Simulation summary

Formula; Symmetry; Case; expt.; Theory; Remark; Result
Nb2CoIrPb2; P-4m2, No. 115; -; -; DFT-LDA; -; "shear modulus (Hill average) 61.48 GPa; Young's modulus (Hill average) 164.9 GPa; energy of mixing from NbIrPb and NbCoPb in the F-43m structure 16.48 meV/atom; Poisson's ratio (Hill average) 0.341; longitudinal speed of sound in a polycrystal 4.525 km/s; transverse speed of sound in a polycrystal 2.223 km/s"
Hg3S2F2; I213, No. 199; O substitutional on F, x_O = 6.25%; -; r2SCAN meta-GGA; -; "lattice constant a 8.185 Å; mean distance from the doped site to its 3 nearest neighbours 2.318 Å; change in volume per atom 0.079 %"
tetragonal palladium oxide; -; neutral interstitial Li, periodic cell with 32 atoms; undoped PdO (P42/mmc): band gap = 1.0 eV; HSE06 hybrid DFT; -; "theoretical widest gap near the Fermi level 0.725 eV; theoretical gap between filled and empty levels 0.000 eV"
Ca2AuGe2; C2/m; -; -; optB88-vdW; doubtful: it includes the strain energy of another functional's geometry; formation energy -0.74 eV per atom
Zr2PdAl3; P63/mmc, No. 194; -; -; DFT (PBEsol); without LO-TO splitting; highest zone-center phonon 445 cm⁻¹
Al5NAs4; Cm, No. 8; (010) facet, slab thickness = 3.8 Å; -; r2SCAN meta-GGA; -; surface energy 0.58 J/m²
ZrScAl6; Fm-3m, No. 225; -; -; r2SCAN+rVV10; doubtful: it includes the strain energy of another functional's geometry; energy of mixing from ScAl3 and ZrAl3 in the Pm-3m structure -7.423 meV/atom
ordered Zr3In0.75Ga0.25; P4/mmm, No. 123; neutral Zr vacancy (site 2 of 5), 32-atom supercell, elemental reference states; -; DFT (PBEsol); -; formation energy 1.63 eV
YScPd2; Immm, No. 71; -; -; DFT (PBEsol); -; bulk modulus 110 GPa
Ag2Al; C2/c, No. 15; (100) facet, slab thickness = 10.6 Å; -; BEEF-vdW; -; density of states within about 0.2 eV of the Fermi level 0.218 states/eV per atom
Sr2Ca; I4/mmm; -; -; r2SCAN meta-GGA; -; volume 52.0 Å³ per atom
ordered In0.8Al0.2N; Cm, No. 8; neutral interstitial Al, 30-atom supercell, elemental reference states; -; MACE-MPA-0 (machine-learned potential); -; formation energy 1.09 eV
LaNiAl; P21/c, No. 14; Si substitutional on Al, substituted fraction x = 1/8; -; DFT-LDA; doubtful: it includes the strain energy of another functional's geometry; substitution energy -0.71 eV
NiCu; C2/m, No. 12; (001) facet, slab thickness = 17.0 Å; -; vdW-DF-cx; -; "density of states within about 0.2 eV of the Fermi level 1.229 states/eV per atom; largest spin moment on one atom 0.347 μB"
W2P3; C2/m, No. 12; (100) facet, slab thickness = 10.4 Å; -; DFT (PBEsol); -; work function 5.37 eV
Pb2CdSeTe2; P3m1, No. 156; (11-20) facet, slab thickness = 4.4 Å; -; WC; -; ionization energy 4.89 eV
alpha-tin selenide; Pnma, No. 62; two-dimensional structure, 3-layer; SnSe (orthorhombic (GeS-type, Pnma)): electron affinity = 4.03 eV ((100) face, photoemission plus optical absorption); DFT-LDA; -; electron affinity 4.00 eV
C15 NbCo2; Fd-3m, No. 227; vanadium substitutional on Co, substituted fraction x = 1/16; -; rSCAN; -; substitution energy -0.69 eV
Cs2PdH4; P42/mnm, No. 136; neutral interstitial H, periodic cell with 28 atoms; -; DFT-LDA; -; "net spin moment of the cell 1 μB; largest spin moment on one atom 0.289 μB"
RuB2; Pmmn; Y substituting for Ru, 1 in 8; -; DFT (PBEsol); -; density of states within about 0.4 eV of the Fermi level 0.299 states/eV per atom
CsGaSe2; C2/c, No. 15; neutral Cs vacancy, 32-atom supercell, elemental reference states; -; HSE06 hybrid DFT; doubtful: it includes the strain energy of another functional's geometry; formation energy 4.04 eV
CaAl2Se4; I422; (100) surface, 11.2 Å film; -; r2SCAN meta-GGA; -; electron affinity 3.12 eV
PtNiCu6; C2/m, No. 12; (010) facet, slab thickness = 5.5 Å; -; HSE06 hybrid DFT; doubtful; density of states within about 0.2 eV of the Fermi level 0.282 states/eV per atom
ZrVI6; P-31m, No. 162; neutral interstitial Ar, periodic cell with 24 atoms; -; rVV10; not the ground state; "net spin moment of the cell 9 μB; largest spin moment on one atom 2.491 μB"
ordered CaZnSi0.5Ge0.5; P-6m2, No. 187; (11-20) facet, slab thickness = 4.2 Å; -; r2SCAN meta-GGA; -; "mean distance to the nearest neighbour 2.563 Å; distance between the film's outermost nuclei 2.094 Å; shortest distance between two atoms 2.341 Å"
HfNbAg; P4/nmm, No. 129; (001) facet, slab thickness = 9.6 Å; -; HSEsol+SOC; doubtful: it includes the strain energy of another functional's geometry; surface energy 3.52 J/m²
PdAuSn; I4mm, No. 107; -; -; MACE-MPA-0 (machine-learned potential); -; "shear modulus (Hill average) 19.98 GPa; Young's modulus (Hill average) 56.15 GPa; elastic constant C11 106.7 GPa; elastic constant C12 87.96 GPa; elastic constant C13 88.98 GPa; elastic constant C33 158.5 GPa"
CoPTe; P21/c, No. 14; (010) facet, slab thickness = 5.8 Å; -; HSE06 hybrid DFT; -; theoretical band gap 0.81 eV
Pt4Ni5; C2/m, No. 12; -; -; DFT (PBEsol); -; "density of states within about 0.2 eV of the Fermi level 1.527 states/eV per atom; spin polarisation near the Fermi level -52.44 %; shear modulus (Hill average) 91.02 GPa; Young's modulus (Hill average) 243.2 GPa; largest spin moment on one atom 0.767 μB; Poisson's ratio (Hill average) 0.336"
ordered Ba0.5Ca0.5As; P-6m2, No. 187; -; -; HSE06 hybrid DFT; -; theoretical band gap 0.52 eV
LiMgH3; R-3, No. 148; -; -; DFT (PBEsol); -; "shear modulus (Hill average) 28.69 GPa; Young's modulus (Hill average) 68.83 GPa; elastic constant C11 88.94 GPa; elastic constant C12 29.53 GPa; elastic constant C13 11.40 GPa"
MnBiO4; I41/amd, No. 141; (110) facet, slab thickness = 5.1 Å; -; r2SCAN+rVV10; -; surface energy 0.62 J/m²